Calculations on orthorhombic ordered Hf0.5Zr0.5SiSe0.5S0.5 (space group No. 44) with PET-OMAD-S (machine-learned potential) yield a bulk modulus B0 of 123 GPa.
Calculations on cubic Cr3Ga (space group No. 223) with PW91 yield an average DOS within approximately ±0.4 eV of the Fermi level of 0.660 states/eV per atom.
Calculations on a vanadium-for-zirconium substitution in trigonal ordered Ti0.5Zr0.5S1.5Se0.5 (space group No. 156) (1 out of 4) with LDA (remark: doubtful: it includes the strain energy of another functional's geometry) yield an energy of substitution of 2.3 eV.
Calculations on the (110) surface plane of tetragonal PbSnTe2 (space group No. 123) (19.4 Å thick film) with PW91 yield a VBM depth below vacuum of 4.4 eV.
With PBE+D3(BJ), we obtain for a niobium-for-tantalum substitution (NbTa) in hexagonal TaWS2Se2 (space group No. 187) (1 out of 4) a unit-cell edge length a of 3.291 angstrom, a unit-cell edge length c of 12.31 angstrom, a mean dopant–neighbour distance over the 6 closest atoms of 2.466 angstrom and a relative change in volume per atom of -0.058 %.
With PBE, we obtain for Si substituting for In in InBP2 (space group R3m) (1 in 7) a unit-cell edge length a of 3.637 angstrom, a unit-cell edge length c of 18.81 angstrom, a mean dopant–neighbour distance over the 4 closest atoms of 2.270 angstrom and a relative change in volume per atom of -3.086 %.
With revPBE, we obtain for the (001) surface of W2MoSi6 (space group Fmmm) (6.8 Å film) a calculated band gap of 0.0 eV.
Calculations on the (110) surface plane of tetragonal ordered Cd0.5Zn0.5Te (space group No. 122) (8.9 Å thick film) with PW91 yield a calculated lowest direct bandgap of 1.649 eV.
Calculations on the (001) surface of ε-Bi2O3 (space group Pccn) (11.2 Å film) with PBEsol yield a surface energy of 1.0 J m⁻².
Calculations on a sheet of ordered TiSTe0.75Se0.25 with LDA yield an average DOS within approximately ±0.4 eV of the Fermi level of 0.672 states/eV per atom.
With PBE, we obtain for a gallium-for-germanium substitution (GaGe) (site 4 of 4) in trigonal Ge4SiC (space group No. 156) (1 out of 16) a unit-cell edge length a of 3.769 angstrom, a unit-cell edge length c of 9.411 angstrom, a mean dopant–neighbour distance over the 4 closest atoms of 2.415 angstrom and a relative change in volume per atom of -0.259 %.
Calculations on a neutral hydrogen interstitial defect (H_{i}) in tetragonal CaPbTe2 (space group No. 123) (simulation box of 32 atoms) with WC (remark: doubtful) yield a calculated widest gap in the density of states around EF of 0.469 eV.
Calculations on a zinc-for-aluminum substitution (ZnAl) (site 1 of 6) in orthorhombic Ta2NbWAl12 (space group No. 47) (1 out of 24) with PBEsol yield an average DOS within approximately ±0.4 eV of the Fermi level of 0.190 states/eV per atom.
Calculations on the (110) surface plane of B2 MgAu (space group No. 221) (11.5 Å thick film) with PBE yield an E_vac − EF of 4.1 eV.
Calculations on SnGe3Te4 (space group Cm) with MS2 yield a calculated band gap of 0.2 eV.
Calculations on B substituting for Si (site 2 of 2) in α-Si3N4 (space group P31c) (1 in 12) with PBEsol (remark: doubtful: it includes the strain energy of another functional's geometry) yield an energy of substitution of 2.5 eV.
Calculations on LaYAl6 (space group P-6m2) with r2SCAN yield an average DOS within approximately ±0.4 eV of the Fermi level of 0.310 states/eV per atom.
With HSE06@PBE, we obtain for a sheet of trigonal ordered In0.5Ga0.5Se0.5Te0.5 (space group No. 156) (layer number N = 1) a calculated lowest direct bandgap of 1.026 eV.
With LDA, we obtain for L12 Fe3Ga (space group No. 221) a volume of 11 Å3/atom. As measured, it has a volume of 12.67 Å³/atom (diffraction).
With MACE-MPA-0 (machine-learned potential), we obtain for trigonal ordered CuIn0.5Ga0.5O2 (space group No. 164) an isotropic shear modulus μ (Hill approximation) of 43.81 GPa, a modulus of elasticity (Hill average) of 118.1 GPa, a C11 of 176.9 GPa, a C12 of 83.61 GPa, a C13 of 87.24 GPa and a C33 of 336.9 GPa.
With LAK, we obtain for a tungsten-for-niobium substitution (WNb) in cubic TiNbCo4 (space group No. 216) (1 out of 4) an average DOS within approximately ±0.4 eV of the Fermi level of 1.010 states/eV per atom, a spin polarisation near the Fermi level of -16.49 % and a maximum site-projected spin moment of 1.736 Bohr magnetons.
Calculations on the (11-20) surface plane of hexagonal SrIn2SbP (space group No. 186) (4.4 Å thick film) with PBE yield a mean nearest-neighbor separation of 2.713 angstrom, a film thickness measured between the outermost atomic centers of 3.027 angstrom and a smallest interatomic separation of 2.513 angstrom.
With r²SCAN+D3(BJ), we obtain for a sheet of 4H-niobium(IV) selenide (space group No. 187) (layer number N = 1) a mean nearest-neighbor separation of 2.601 angstrom, a z_max − z_min of the atomic positions of 3.326 angstrom and a unit-cell edge length a of 3.464 angstrom.
With PBE+D3(BJ), we obtain for a neutral vacancy on the sulfur sublattice (VS) (site 6 of 6) in trigonal ordered W0.5Mo0.5S1.5Te0.5 (space group No. 156) (simulation box of 48 atoms) an average outward relaxation of the first-neighbor shell around the defect of -0.017 angstrom and a maximum host-atom displacement of 0.054 angstrom.